DFT results

With DFT-r2SCAN, we obtain for monoclinic Cs4AuHCl2 (space group No. 10) ([010] axis strained uniaxially by +1%) a calculated bandgap energy of 2.71 eV.
With DSH, we obtain for monoclinic Ag3As11 (space group No. 8) ((001) plane strained biaxially by +1%) a calculated bandgap energy of 0.92 eV.
Calculations on monoclinic Mg2ZnCd3Se3Te3 (space group No. 8) with DFT-r2SCAN yield a calculated bandgap energy of 1.18 eV.
With DFT-r2SCAN, we obtain for AgAlTe2 (space group P-4m2) a calculated bandgap energy of 1.07 eV. When AgAlTe2 (chalcopyrite, I-42d) is measured, the band gap is 2.27 eV (300 K).
With r2SCAN+D3(BJ)-ATM+SOC, we obtain for tetragonal BaGaSiF (space group No. 129) a calculated bandgap energy of 0.00 eV.
With DFT-HSE06, we obtain for Ti3V3C2N4 (space group P3m1) a calculated bandgap energy of 0.00 eV.
Calculations on rhombohedral NbSe2 (space group No. 166) with HSE06+D3(BJ) yield a calculated bandgap energy of 0.00 eV. As measured, NbSe2 (trigonal prismatic polymorph) has a band gap of 0 eV (a metal, no gap).
Calculations on orthorhombic Cs3Au2I (space group No. 71) ([001] axis strained uniaxially by -2%) with MN12-SX yield a calculated bandgap energy of 2.80 eV.
With DD-r2SCANH+SOC, we obtain for tetragonal Rb2HfBrI5 (space group No. 107) (at the lattice parameters of Cs2HfBrI5) a calculated bandgap energy of 4.02 eV.
With DFT-HSE06, we obtain for monoclinic HgBi2F8 (space group No. 12) a calculated bandgap energy of 4.80 eV.
With r2SCAN+D3(BJ)-ATM, we obtain for anatase TiO2 (strained +4.5% in shear between [001] and [100]) a calculated bandgap energy of 2.52 eV. Experimentally, unstrained TiO2 (anatase, I41/amd) has a band gap of 3.26 eV.
With DFT-HSE06, we obtain for monoclinic CdHg3SSeTe2 (space group No. 8) a calculated bandgap energy of 0.30 eV.
With PBE0, we obtain for SnSeS4 (space group P2/m) (at 8 GPa) a calculated bandgap energy of 1.99 eV.
Calculations on tetragonal PbGaAlS4 (space group No. 125) with B3LYP yield a calculated bandgap energy of 2.98 eV.
Calculations on CsRbWF6 (space group P3m1) with DFT (LDA) yield a calculated bandgap energy of 0.00 eV.
Calculations on tetragonal Cd5ZnO6 (space group No. 115) with DFT-HSE06 yield a calculated bandgap energy of 1.65 eV. When Cd5ZnO6 (alloy, Fm-3m) is measured, the optical gap is 2.88 eV (film, optical absorption).